{"compound": "tetragonal Rb2CaCl2I2", "space_group": "I4/mmm", "system": "at 3 GPa", "method": "DFT (r2SCAN)", "change in volume [%]": -12.07}
{"compound": "inverse Heusler Mn2FeAl", "system": "on the lattice of Mn2FeGa", "method": "DFT (PBEsol)", "remark": "doubtful", "mean distance to the nearest neighbour [Å]": 2.455, "mean distance from the Al site to its 8 nearest neighbours [Å]": 2.455}
{"compound": "monoclinic SrMgAsO4F", "space_group": "C2/c", "method": "DFT (PBEsol)", "shear modulus (Hill average) [GPa]": 35.79, "Young's modulus (Hill average) [GPa]": 94.28, "Poisson's ratio (Hill average)": 0.317, "longitudinal speed of sound in a polycrystal [km/s]": 5.556, "transverse speed of sound in a polycrystal [km/s]": 2.876}
{"compound": "NiPt", "space_group": "C2/m", "method": "DFT (r2SCAN)", "lattice constant a [Å]": 4.681, "lattice constant b [Å]": 2.701, "lattice constant c [Å]": 4.513, "density [g/cm³]": 15.74, "mean distance to the nearest neighbour [Å]": 2.630, "mean distance from Pt to its 12 nearest neighbours [Å]": 2.666}
{"compound": "tetragonal NbTiSi", "space_group": "I4/mmm", "system": "on the lattice of ZrTiSi", "method": "DFT (r2SCAN)", "lowest optical phonon at the zone centre (negative if imaginary) [cm⁻¹]": 99.57}
{"compound": "tetragonal ordered Mg0.5Hg0.5S", "space_group": "I-42d", "method": "PET-MAD-S 1.6 (machine-learned potential)", "volume [Å³ per atom]": 24}
{"compound": "orthorhombic La2S2Te", "space_group": "Immm", "method": "MACE-MPA-0 (machine-learned potential)", "formation energy [eV per atom]": -2.0}
{"compound": "tetragonal Ti3Ir2Pd", "space_group": "P4/mmm", "method": "DFT (PBEsol)", "volume [Å³ per atom]": 15}
{"compound": "3R-tungsten(IV) sulfide", "space_group": "R3m", "system": "+4.5% biaxial strain in the (0001) plane, other dimensions held", "method": "r2SCAN+D3(BJ)", "energy relative to the unstrained cell [meV/atom]": 65.64, "mean in-plane stress, positive in tension [GPa]": 12.04}
{"compound": "orthorhombic NiAgAl", "space_group": "Cmcm", "system": "on the lattice of NiCuAl", "method": "PET-OMat-S (machine-learned potential)", "remark": "doubtful: it relaxed to a cell whose proportions differ from the given one's by over 8%", "lowest optical phonon at the zone centre (negative if imaginary) [cm⁻¹]": 63.47}
{"compound": "Mo2C", "space_group": "Pnnm", "method": "DFT (r2SCAN)", "electron-phonon coupling constant λ": 0.731, "electrons' mean free path at 300 K [nm]": 3.727, "experimental value": "Mo2C (Pbcn): electron–phonon coupling constant 0.51 (polycrystal, by McMillan's formula, inverted McMillan formula)"}
{"compound": "orthorhombic B5N4P", "space_group": "Imm2", "method": "HISS+SOC", "calculated smallest direct gap [eV]": 1.931}
{"compound": "trigonal SrMg2Bi2", "space_group": "P-3m1", "method": "DFT (r2SCAN)", "remark": "without LO-TO splitting", "highest zone-center phonon frequency [cm⁻¹]": 232}
{"compound": "WRu2Ni", "space_group": "I4/mmm", "method": "hybrid DFT (HSE06)", "volume [Å³ per atom]": 13}
{"compound": "tetragonal Ni3In", "space_group": "I4/mmm", "method": "hybrid DFT (HSE06)", "density of states within about 0.2 eV of the Fermi level [states/eV per atom]": 0.477, "mean Fermi velocity [10⁵ m/s]": 4.907, "shear modulus (Hill average) [GPa]": 53.21, "Young's modulus (Hill average) [GPa]": 144.2, "elastic constant C11 [GPa]": 228.3, "elastic constant C12 [GPa]": 111.0}
{"compound": "trigonal MgCd4Hg3S8", "space_group": "P3m1", "method": "PET-MAD-S 1.6+D3(BJ) (machine-learned potential)", "lowest optical phonon at the zone centre (negative if imaginary) [cm⁻¹]": 15.10, "mean lattice thermal conductivity at 300 K [W/(m K)]": 1.737, "lattice thermal conductivity across the c axis at 300 K [W/(m K)]": 2.226, "lattice thermal conductivity along the c axis at 300 K [W/(m K)]": 0.760, "mean lattice thermal conductivity at 300 K with a single isotope of each element [W/(m K)]": 1.771}